At the r2SCAN level, In at the Pb position in TiPb2S6 (P-3m1) (1 in 8) (remark: doubtful: it includes the strain energy of another functional's geometry) shows a substitutional energy of -0.4 eV. According to PBE, Ti at the Nb position in Ba3SrNb2O9 (P-3m1) (1 in 4) has an a of 5.976 angstrom, a lattice constant c of 7.780 angstrom, a mean distance between the dopant and its 3 nearest neighbours of 1.846 angstrom and a relative change in volume per atom of -0.519 %. At the rev-vdW-DF2 level, a freestanding sheet of CrAlO2Cl2 (Pmm2) (1 layer) (remark: doubtful) shows an ionization potential (IP) of 5.9 eV. At the PBEsol level, Mg substituting for Li in LiAl (I41/amd) (under -0.75% of biaxial strain in the (001) plane, 1 in 16) shows an a of 4.436 angstrom, a lattice constant c of 6.454 angstrom, a mean distance between the dopant and its 8 nearest neighbours of 2.793 angstrom and a relative change in volume per atom of 1.222 %. At the PBE level, VRuO4 (Cmmm) shows an a of 6.579 angstrom, a length of lattice vector b of 6.673 angstrom, a lattice constant c of 2.799 angstrom, a ρ of 5.837 g cm⁻³, an average nearest-neighbor distance of 1.923 angstrom and a minimum nearest-neighbour distance of 1.909 angstrom. In the lab, Ca3NSb (Pm-3m) shows a volume of 22.87 Å³/atom (diffraction). According to PBE, cubic antiperovskite Ca3NSb has an average volume per atom of 23 Å^3/atom. Measurements on CaH2 (Pnma) find a formation enthalpy of -181.5 kJ/mol (single crystal, 298 K). At the MACE-MPA-0 (machine-learned potential) level, cotunnite-type CaH2 (Pnma) shows an enthalpy of formation of -0.6 eV per atom. At the PBEsol level, the neutral Al vacancy in 211 MAX phase V2AlC (32-atom cell, from the pure elements) shows a defect formation energy of 3.1 eV. According to PBE, Al6Sb2PAs3 (Cm) has an average volume per atom of 25 Å^3/atom. At the r2SCAN+D3(BJ) level, VSnSe4 (P2/m) shows a total magnetic moment per atom of 0.2 Bohr magnetons per atom. At the PBE0@PBE level, a freestanding sheet of Li3AuH4O4 (Cm) (2 layers) shows a calculated minimum direct band gap of 3.718 eV. At the LDA level, the neutral Ta vacancy in HfTa2Ge6 (C222) (36-atom cell, from the pure elements) (remark: doubtful: it includes the strain energy of another functional's geometry) shows a defect formation energy of 2.8 eV. Measurements on Cu2As (P4/nmm) find a volume of 14.21 Å³/atom (diffraction). At the PBE level, Cu2As (P4/nmm) shows an average volume per atom of 14 Å^3/atom. At the PBEsol level, a CdSnAs2(11-20) slab (R-3m) (7.9 Å film) shows a surface energy γ of 0.6 J/m². At the PET-OMat-S (machine-learned potential) level, a BaHfTe3(100) slab (Pnma) (8.0 Å film) shows a surface energy γ of 0.3 J/m². At the PBE level, an Al4P2AsSb(11-20) slab (R3m) (8.1 Å film) shows a calculated minimum direct band gap of 1.209 eV. At the PBE level, a ZrGeSi(010) slab (Fdd2) (4.6 Å film) shows an electronic density of states near the Fermi level (within about 0.2 eV) of 0.730 states/eV per atom. According to r2SCAN, a MgCd2S3(100) slab (Pmn21) (6.1 Å film) has a surface energy γ of 0.6 J/m². According to r2SCAN, a LaRu2Si2(100) slab (I4/mmm) (4.2 Å film) has an electronic density of states near the Fermi level (within about 0.2 eV) of 0.728 states/eV per atom. At the PBEsol level, an ordered Zr0.5Ti0.5O2(100) slab (I-4m2) (3.9 Å film) shows an ionization potential (IP) of 7.2 eV. In the lab, PbSe (Fm-3m) shows an electron affinity of 4.2 eV. According to RPBE, a rock salt PbSe(110) slab (13.2 Å film) has a CBM depth below vacuum of 3.5 eV. At the PBE level, the (001) surface of KNa2AuO2 (Pnnm) (4.0 Å film) shows a surface energy γ of 0.3 J/m². Experimentally, undoped AgCl (Fm-3m) has a band gap of 3.28 eV. At the TPSS level, Li at the Ag position in NaCl-type AgCl (1 in 16) shows a calculated largest energy gap near the Fermi level of 1.028 eV and a calculated HOMO-LUMO gap of 1.028 eV. According to HSE06, the neutral Al vacancy in ordered Sc0.25Al0.75N (Pm-3m) (32-atom cell) (remark: doubtful: the moment doesn't fit the electron count, so bands are partly filled on this k-mesh) has a calculated largest energy gap near the Fermi level of 2.969 eV, a calculated HOMO-LUMO gap of 0.000 eV, a cell spin magnetic moment of 2.227 μ_B and a maximum local spin moment of 0.171 μ_B.